{"formula": "SrRh3Ga2", "sg": "No. 191", "xc": "rev-vdW-DF2", "remark": "without LO-TO splitting", "ω_max(Γ) [1/cm]": 277}
{"formula": "Hf3SnO8", "sg": "No. 121", "xc": "GGA-PBEsol", "remark": "without LO-TO splitting", "ω_max(Γ) [1/cm]": 701}
{"formula": "TiMnIrNi", "sg": "Pmmm", "xc": "MACE-MPA-0 (machine-learned potential)", "remark": "not the ground state; without LO-TO splitting", "ω_max(Γ) [1/cm]": 274}
{"formula": "CsRbH2Se2", "sg": "No. 6", "xc": "MACE-MPA-0 (machine-learned potential)", "remark": "doubtful: it relaxed to a cell whose proportions differ from the given one's by over 8%; without LO-TO splitting", "ω_max(Γ) [1/cm]": 2278}
{"formula": "Pb2Fe2OS2F2", "sg": "I4/mmm", "case": "at 2 GPa", "xc": "PET-OMat-S (machine-learned potential)", "remark": "without LO-TO splitting", "ω_max(Γ) [1/cm]": 539}
{"formula": "CdPb3S3Se", "sg": "No. 160", "case": "in the unit cell of MgPb3S3Se", "xc": "HSE", "remark": "without LO-TO splitting", "ω_max(Γ) [1/cm]": 251}
{"formula": "BaZrAsPO8", "sg": "No. 8", "case": "-2.4% (001) biaxial strain", "xc": "GGA-PBEsol", "remark": "without LO-TO splitting", "ω_max(Γ) [1/cm]": 1128}
{"formula": "Mg4ZrAg", "sg": "No. 123", "xc": "r²SCAN", "remark": "without LO-TO splitting", "ω_max(Γ) [1/cm]": 262}
{"formula": "AlB2-type calcium disilicide", "case": "under an applied pressure of 2.5 GPa", "xc": "MACE-MPA-0 (machine-learned potential)", "remark": "without LO-TO splitting", "ω_max(Γ) [1/cm]": 395, "expt.": "CaSi2 (layered Zintl phase, R-3m) at ambient pressure: highest zone-centre phonon 415 cm⁻¹ (powder, Raman spectroscopy)"}
{"formula": "orthorhombic perovskite barium titanate", "case": "+0.75% shear, axes [001] and [010]", "xc": "r²SCAN", "remark": "without LO-TO splitting", "ω_max(Γ) [1/cm]": 546, "expt.": "unstrained BaTiO3 (Amm2): highest zone-centre phonon 532 cm⁻¹ (Raman scattering)"}
{"formula": "chalcopyrite CuBSe2", "case": "-4.5% (100) biaxial strain", "xc": "HSE", "remark": "without LO-TO splitting", "ω_max(Γ) [1/cm]": 650}
{"formula": "orthorhombic BeSiN2", "sg": "Pna21", "case": "-1.6% biaxial strain in the (001) plane", "xc": "r²SCAN", "remark": "without LO-TO splitting", "ω_max(Γ) [1/cm]": 981}